DFT results

SiTe₂ (R3̄m, rhombohedral)
functional: optB86b-vdW
volume: 27.9 Å³ per atom

thorium titanium oxide (ThTiO₄) (I4₁/a, tetragonal), temperature: 300
functional: Boltzmann equation in r2SCAN
mean lattice thermal conductivity at 300 K by the Boltzmann equation in r2SCAN: 5.35 W/(m K)
lattice thermal conductivity in r2SCAN at 300 K in the worst direction: 5.31 W/(m K)
ratio of the best direction's lattice thermal conductivity to the worst's at 300 K by the Boltzmann equation in r2SCAN: 1.02
mean width of the phonons, as a share of their frequency, at 300 K by the Boltzmann equation in r2SCAN: 2.18 %
share of the lattice thermal conductivity that is tunnelling between modes at 300 K by the Boltzmann equation in r2SCAN: 7.24 %

lanthanum indium oxide (LaInO) (P4/nmm, tetragonal)
functional: DFT (r2SCAN)
density: 6.02 g/cm³
energy above competing phases: 74 meV/atom
cohesive energy: 5.29 eV/atom
states at Fermi level: 0.47 per eV per atom

strontium manganese oxide (Sr₄Mn₃O₁₀) (Cmce, orthorhombic)
functional: r2SCAN+U
largest atomic moment: 2.53 μB
magnetisation: 0.00 T
lead of parallel spins over the best other order: -23 meV per magnetic atom

barium lanthanum copper sulfide (BaLaCuS₃) (Pnma, orthorhombic), (3 0 1) surface
functional: DFT (r2SCAN)
surface energy: 0.59 J/m²

α-Ga₄GeO₈ (C2/m, monoclinic)
functional: DFT (r2SCAN)
lattice thermal conductivity in its best direction at 300 K by the Boltzmann equation in r2SCAN: 22.52 W/(m K)

Ni-Cu compound NiCu₃ (Pm3̄m, cubic)
functional: DFT (r2SCAN)
volume: 11.1 Å³ per atom

lithium magnesium silicide (Li₂Mg₃Si₂) (R3m, rhombohedral), gap: own, wavelength: 589, thickness: 500
functional: r2SCAN with independent particles and r2SCANh's gap, at long wavelengths
long-wave refractive index by independent particles: 3.627
long-wave birefringence by independent particles: 0.057

Sc6SbSe5 (C2/m)
functional: r2SCAN, from the Fermi surface
mean plasma frequency: 3.95 eV

LiCaAs (Pnma)
functional: Boltzmann equation in the hybrid HSE06
share of the lattice thermal conductivity that is tunnelling between modes at 300 K by the Boltzmann equation in HSE06: 4.00 %
ratio of the best direction's lattice thermal conductivity to the worst's at 300 K by the Boltzmann equation in HSE06: 1.54
lattice thermal conductivity in its worst direction at 300 K by the Boltzmann equation in HSE06: 4.05 W/(m K)
mean width of the phonons, as a share of their frequency, at 300 K by the Boltzmann equation in HSE06: 1.40 %
mean lattice thermal conductivity in HSE06 at 300 K: 5.33 W/(m K)

Cu₂ZnSiSe₃S (Cm, monoclinic)
functional: DD-r2SCANH with spin-orbit coupling
excess of the least direct gap over the band gap by DD-r2SCANH: 0.00 eV

yttrium scandium thallium oxide (Y₂Sc₂Tl₂O) (I4/mmm, tetragonal)
functional: hybrid DFT (HSE06)
density: 7.38 g/cm³
energy above competing phases: -38 meV/atom

Mg2ZnTe3 (Cc), gap: HSE06, wavelength: 440, thickness: 500
functional: r2SCAN with independent particles and HSE06's gap, at long wavelengths
long-wave refractive index by independent particles: 2.41
long-wave birefringence by independent particles: 0.006

titanium silicide (Ti₂Si) (I4/mcm, tetragonal), (2 0 1) surface
functional: DFT (r2SCAN)
work function: 3.66 eV

cadmium tungsten nitride (CdWN₂) (P6₃/mmc, hexagonal)
functional: hybrid DFT (HSE06)
calculated band gap: 0.00 eV

AgAl₃Sb₂Te₂ (P4̄m2, tetragonal)
functional: PBEsol, with HSE06's band energies
weighted hole mobility, the mobility times the density-of-states mass to the power 3/2: 82 cm²/(V s)
hole mobility in the basal plane, where the crystal is tetragonal, trigonal or hexagonal: 410 cm²/(V s)

tin sulfide (SnS₂) (Fd3̄m, cubic)
functional: r2SCAN with the gap of HSE06, with independent particles
film's extinction coefficient k at 248 nm: 1.21
film's refractive index n at 248 nm: 3.60

rock-salt YS (Fm3̄m, cubic)
functional: DFT (r2SCAN)
density: 4.76 g/cm³
energy above competing phases: -28 meV/atom
cohesive energy: 5.80 eV/atom
states at Fermi level: 0.45 per eV per atom
measured: density 4.92 g/cm³ (cubic)

sylvanite AgAuTe₄
functional: r2SCAN+rVV10
calculated band gap: 0.00 eV
measured: band gap 0 eV (metallic, no gap)

AuAsS (Pca2₁, orthorhombic)
functional: GLLB-SC
calculated band gap in GLLB-SC: 0.72 eV

fcc Sn
functional: DFT (PBEsol)
volume: 26.5 Å³ per atom
measured: Sn (I41/amd): volume 27.06 Å³/atom (298 K, diffraction)

BaNd2ZnS5 (I4/mcm)
functional: Boltzmann equation in r2SCAN
share of the lattice thermal conductivity that is tunnelling between modes at 300 K by the Boltzmann equation in r2SCAN: 18.81 %
ratio of the lattice thermal conductivity in r2SCAN at 300 K in the best direction to that in the worst: 1.04
lattice thermal conductivity in r2SCAN at 300 K in the worst direction: 1.37 W/(m K)
mean width of the phonons, as a share of their frequency, in r2SCAN at 300 K: 3.7 %
mean lattice thermal conductivity at 300 K by the Boltzmann equation in r2SCAN: 1.41 W/(m K)

K₃DySb₂O₆ (P3̄m1, trigonal)
functional: PBEsol, with HSE06's band energies
acoustic phonons' share of the electrons' resistance, to the nearest 5%: 5 %
momentum relaxation time of electrons: 9 fs
electron mobility from full matrix elements, along the best axis: 21 cm²/(V s)
size of the Seebeck coefficient with 10¹⁸ electrons per cm³, by that model: 470 μV/K
electrons' density-of-states mass on HSE06's bands: 1.16 mₑ
electron mobility in the basal plane, where the crystal is tetragonal, trigonal or hexagonal: 21 cm²/(V s)

tantalum antimonide (TaSb₂) (C2/m, monoclinic)
functional: HSE06 with spin-orbit coupling
band gap by HSE06 with spin-orbit coupling: 0.00 eV